Simulation summary

formula	space group	system	method	remark	result	experimental value
cubic Sr2AlNbO6	Fm-3m, #225	-	HSE06	-	mean atomic volume 11.7 Å³ per atom	-
rhombohedral ordered Sc0.4Ga0.2Al0.4N	R3m, #160	-	r2SCAN	without LO-TO splitting	highest-frequency Γ mode without LO–TO splitting 755 cm^-1	-
NaGaGe	P63/mmc	-	PBEsol	-	c33 30.35 GPa; c44 10.23 GPa; ν_VRH 0.218; polycrystalline longitudinal sound velocity 4.086 km s⁻¹; transverse acoustic velocity vT in polycrystalline form 2.454 km s⁻¹; elastic-constant Debye temperature TD 283.4 K	-
orthorhombic Ra4TeSeF4	Cmmm, #65	-	r2SCAN	-	maximum zone-centre vibrational frequency of the computational cell 270.9 cm^-1; mixing energy relative to Ra2TeF2 and Ra2SeF2 in the I4/mmm structure 9.487 meV atom⁻¹	-
CsZnSb	P-6m2	-	PET-OMat-S+D3(BJ) (machine-learned potential)	-	formation energy from the elements -0.32 eV/atom	-
hexagonal diamond Si	-	-1% uniaxial strain along [0001]	PET-MAD-S 1.6 (machine-learned potential)	-	mean atomic volume 20.1 Å³ per atom	unstrained Si (Fd-3m): volume = 20.02 Å³/atom (300 K, diffraction)
trigonal Cu3Ir4Pb2	P-3m1, #164	-	rVV10	-	mean atomic volume 16.7 Å³ per atom	-
rhombohedral HfTaC2	R-3m, #166	-	HSE06	-	calculated bandgap energy 0.00 eV	-
rhombohedral CsKO	R3m, #160	-	HSEsol	-	calculated lowest direct bandgap 2.289 eV	-
hexagonal NiAg2Sn2	P-6m2, #187	-	r2SCAN	without LO-TO splitting	highest-frequency Γ mode without LO–TO splitting 198 cm^-1	-
rhombohedral Bi3AsTe6	R3m, #160	-	HSE06+D3(BJ)	-	calculated bandgap energy 0.61 eV	-
BaCu2Al	P63/mmc	-	r²SCAN+D3(BJ)-ATM	-	formation energy from the elements -0.20 eV/atom	-